Calculated properties

| Compound | Symmetry | Case | Theory | Remark | Result | expt. |
|---|---|---|---|---|---|---|
| TaMoSe₂Te₂ | P6̄m2 | neutral Mo-on-Te antisite defect, vs. pure elements, 24 atoms/cell | rev-vdW-DF2 | - | defect formation energy 2.11 eV | - |
| Li₂GeO₃ | Cmc2₁ | (100)-oriented surface, 14.5 Å thick | PBE+D3(BJ) | - | ionization potential (IP) 6.01 eV | - |
| CdHg₂S₃ | P3m1 | Ag-on-Hg substitution (site 1 of 2), site fraction 1/8 | PBEsol | doubtful | net μ_spin per cell 0.415 Bohr magnetons; largest local spin magnetic moment μ_spin 0.056 Bohr magnetons | - |
| 3R-MoS₂ | - | isolated sheet, layer count 2 | PBE+rVV10L | - | cleavage energy E_cl 0.33 J/m2 | - |
| ZrN | I4/mmm | C substituting for N, under -3% of biaxial strain in the (001) plane, 12.5% C | PBE | - | average DOS within approximately ±0.4 eV of the Fermi level 0.300 states/eV per atom | - |
| Hf5CN4 | R-3m | O substituting for N (site 1 of 2), 25% O | r²SCAN | - | average DOS within approximately ±0.4 eV of the Fermi level 0.307 states/eV per atom | - |
| Ga₂AlN₃ | P3m1 | - | PBEsol | - | calculated maximum gap around the Fermi energy 2.341 eV; calculated HOMO-LUMO gap 2.341 eV | Ga2AlN3 (alloy, P63mc): band gap = 4.09 eV (film, photoluminescence peak) |
| ordered Sn₀.₁₂₅Si₀.₈₇₅C | Pm | neutral Si-site vacancy (site 4 of 7), supercell of 32 atoms | PBEsol | doubtful: the moment doesn't fit the electron count, so bands are partly filled on this k-mesh | net μ_spin per cell 0.986 Bohr magnetons; largest local spin magnetic moment μ_spin 0.213 Bohr magnetons | - |
| ScGe₂SbTe₅ | P3m1 | neutral Ge-site vacancy (site 2 of 2), vs. pure elements, 36 atoms/cell | MACE-MPA-0 (machine-learned potential) | doubtful: it includes the strain energy of another functional's geometry | defect formation energy -0.25 eV | - |
| GeSc2SeTe3 | Imm2 | (010) surface, 11.6 Å film | PET-OMAD-S (machine-learned potential) | - | γ_surf 0.28 J/m2 | - |
| WAl₁₂ | Im3̄ | (001)-oriented surface, 7.6 Å thick | PBEsol | doubtful: it includes the strain energy of another functional's geometry | γ_surf 1.39 J/m2 | - |
| ZrO₂ | P4₂/nmc | (100)-oriented surface, 3.6 Å thick | HSEsol | - | calculated band gap E_g 5.11 eV | bulk ZrO2 (tetragonal, P42/nmc): band gap = 5.8 eV |
| Al6Te2SSe3 | - | Sb substituting for Se (site 2 of 2) in a sheet, 1 in 9 | PBEsol | - | calculated maximum gap around the Fermi energy 1.223 eV; calculated HOMO-LUMO gap 0.296 eV | - |
| 3C-SiC | - | (110)-oriented surface, 10.8 Å film with H-terminated surfaces | PBEsol | - | distance between the slab's top and bottom atomic planes, not counting H 9.219 Å; minimum interatomic distance excluding H atoms 1.868 Å | - |
| NiAs-type CrSb | P63/mmc | (11-20) surface, 4.0 Å film | PBE | - | γ_surf 0.72 J/m2 | - |
| ScLuO₃ | C2/m | (001)-oriented surface, 5.9 Å thick | PBEsol | - | conduction band minimum below the vacuum level 2.29 eV | - |